DFT results

α-V2O5 (Pmmn), +1.5% uniaxial strain along [010]
functional: evGW0@r2SCAN
computed E_g^dir: 4.360 eV
experiment: unstrained V2O5 (Pmmn): smallest direct gap 2.3 eV (powder, diffuse reflectance)

YLi₂RbCl₆ (R3̄), +1.8% [0001]/[11̄00] shear strain
functional: DFT-HSE06
lowest zone-centre optic mode frequency (negative when imaginary): 43.48 1/cm

stannite Cu2HgSiTe4 (I-42m)
functional: PBE0+SOC
computed E_g^dir: 1.268 eV

gallium selenide (GaSe) (Fm3̄m)
functional: DFT-HSE06
average volume per atom: 20 Å^3/atom
experiment: GaSe (P63/mmc): volume 24.13 Å³/atom (diffraction)

K₂SCl₄ (I4/mmm)
functional: DFT-HSE06
calculated density: 1.960 g/cm3
mean nearest-neighbor separation: 2.612 Å
cell parameter a: 7.128 Å
unit-cell parameter c: 8.404 Å
mean distance between the sulfur site and the 4 closest atoms: 2.342 Å

TiV3O6 (R3)
functional: DFT-PBEsol
remark: doubtful
ΔE_f: -2.5 eV per atom

BaRaPb2F8 (P4/mmm)
functional: DFT-r2SCAN
electron effective mass m*: 0.52 m_e

TaSrO₃ (P4/mbm)
functional: DFT-HSE06
DOS near E_F (about ±0.4 eV): 0.202 states/eV per atom
Hill shear modulus: 88.77 GPa
modulus of elasticity (Hill average): 230.5 GPa
C11: 278.4 GPa
C12: 152.5 GPa
C13: 109.2 GPa

HgSnS₂ (P3̄m1)
functional: DFT-PBEsol
ΔE_f: -0.3 eV per atom

hexagonal iron germanide (P6/mmm)
functional: TM
DOS near E_F (about ±0.2 eV): 0.666 states/eV per atom
DOS spin polarization near E_F: -41.06 %
largest local spin magnetic moment μ_spin: 1.467 μ_B
experiment: ordered moment 1.67 μB (hexagonal, for Fe, 4.2 K)

Cd2Hg2SeS2Te (Pm)
functional: DFT-HSE06
computed band gap: 0.3 eV

SnInCu (F4̄3m)
functional: PET-OMat-S (machine-learned potential)
remark: without LO-TO splitting
ω_max(Γ): 133 1/cm

HfPt5 (Cmmm)
functional: DFT-r2SCAN
lowest zone-centre optic mode frequency (negative when imaginary): 90.93 1/cm

ordered Sc₀.₅Al₀.₅N (P4/mmm), (001) in-plane biaxial strain of +1.6%, no out-of-plane cell relaxation
functional: DD-r2SCANH
computed band gap: 1.9 eV

In₂C₃N₆ (C2/m)
functional: DFT-r2SCAN
lowest zone-centre optic mode frequency (negative when imaginary): 72.83 1/cm

RuLuRbH₆ (F4̄3m)
functional: DFT-PBEsol
ΔE_f: -0.3 eV per atom

potassium niobate (KNbO₃) (Amm2), +3.38% [001]/[100] shear strain
functional: DFT-r2SCAN
ε_s: 43
experiment: unstrained KNbO3 (perovskite, Amm2): static permittivity 700 (298 K)

La2InGaO6 (R-3)
functional: RS-DDH
computed band gap: 5.5 eV

TaMoC2 (P-6)
functional: WC
average volume per atom: 11 Å^3/atom

HfO2 (P42/nmc)
functional: DFT-r2SCAN
remark: doubtful: two programs disagree under PBEsol
lattice thermal conductivity at 300 K, averaged over x, y and z: 4.150 W m-1 K-1
300 K lattice thermal conductivity (LTC) transverse to the c axis: 4.388 W m-1 K-1
average κ_L at 300 K (isotopically pure): 4.153 W m-1 K-1
experiment: HfO2 (monoclinic, P21/c): thermal conductivity 1.67 W/(m K) (311 K), thermal conductivity 1.14 W/(m K)

AlCu₂Ti (F4̄3m), constrained to the TiCu₂Ga lattice
functional: SevenNet-0 (machine-learned potential)
lowest zone-centre optic mode frequency (negative when imaginary): 128.0 1/cm

Hf₃N₂ (R3m)
functional: DFT-r2SCAN
room-temperature resistivity: 81 μΩ·cm

Ga₃InSb₂As₂ (R3m)
functional: DFT-PBEsol
DOS near E_F (about ±0.2 eV): 0.035 states/eV per atom
Hill shear modulus: 31.02 GPa
modulus of elasticity (Hill average): 78.49 GPa
C11: 101.6 GPa
C12: 35.15 GPa
C13: 28.87 GPa

Ca6Cu2AuBi3 (Immm)
functional: DFT-PBEsol
B_0: 44 GPa

beta-CsSiH₃
functional: DFT-PBEsol
orientationally averaged effective hole mass (harmonic average): 1.354 m_e
Hill shear modulus: 5.54 GPa
modulus of elasticity (Hill average): 14.27 GPa
Poisson's ratio (Hill): 0.288
speed of sound (longitudinal, polycrystalline): 2.592 km s⁻¹

ZrTi3S7Se (P3m1), on the lattice of ZrSn3S7Se
functional: r2SCAN+rVV10
mean nearest-neighbor separation: 2.516 Å
mean distance between the titanium site and the 6 closest atoms: 2.507 Å

TiGa₂CaO₆ (R3)
functional: DFT-PBEsol
remark: doubtful
orientationally averaged effective hole mass (harmonic average): 2.962 m_e

Ga₅IrTa (P4/mmm)
functional: DFT-PBEsol
remark: without LO-TO splitting
ω_max(Γ): 249 1/cm

La₄O₂Te₃S (Cm)
functional: DFT-r2SCAN
ΔE_f: -2.6 eV per atom

BiPTe (C2/m), P = 1 GPa
functional: r2SCAN+D3(BJ)
DOS near E_F (about ±0.2 eV): 0.482 states/eV per atom

Ni₂PdHfGe₂ (P4mm), biaxially strained by +2% in the (001) plane
functional: DFT-PBEsol
DOS near E_F (about ±0.2 eV): 0.966 states/eV per atom
orientationally averaged unscreened plasma frequency: 3.677 eV
unscreened plasma energy in the basal plane: 4.015 eV
orientation-averaged ρλ product: 10.74 10⁻¹⁶ Ω m²
basal-plane resistivity scaling figure of merit (ρ_0λ): 9.392 10⁻¹⁶ Ω m²
strain energy E_s: 4.384 meV/atom

CuZnBa₂ (P4/mmm)
functional: PET-MAD-S 1.6 (machine-learned potential)
lowest zone-centre optic mode frequency (negative when imaginary): 53.47 1/cm